formula, space group, theory, remark, volume [Å^3/atom], measured
Ba2YTaO6, I4/m, DFT (PBEsol), -, 15, -
Ga3AlCa4O10, "C2, No. 5", MACE-MPA-0+D3(BJ) (machine-learned potential), -, 12, -
YPo, "Fm-3m, No. 225", optPBE-vdW, -, 32, volume 30.53 Å³/atom (diffraction)
Ta3NbC5, Cm, PET-OMat-S (machine-learned potential), -, 12, -
Pd4CoFe, "P4/mmm, No. 123", r2SCAN meta-GGA, -, 14, -
Bi2WO6, Aea2, r2SCAN meta-GGA, -, 14, "Bi2WO6 (Pca21): volume 13.53 Å³/atom (296 K, diffraction)"
RuHfSc4, "P4/mmm, No. 123", r2SCAN meta-GGA, -, 22, -
GaAl3Cu4Ir4Zr4, "P-43m, No. 215", DFT (PBEsol), -, 15, -
Zn4PdPt, "C2/m, No. 12", PET-MAD-S 1.6 (machine-learned potential), -, 14, -
orthorhombic VLaO3, -, DFT (PBEsol), not the ground state, 12, volume 12.08 Å³/atom (diffraction)
Mo3Ru2Ni, P-6m2, r2SCAN meta-GGA, -, 14, -
In3AuBa, "I4mm, No. 107", r2SCAN+D3(BJ), -, 27, -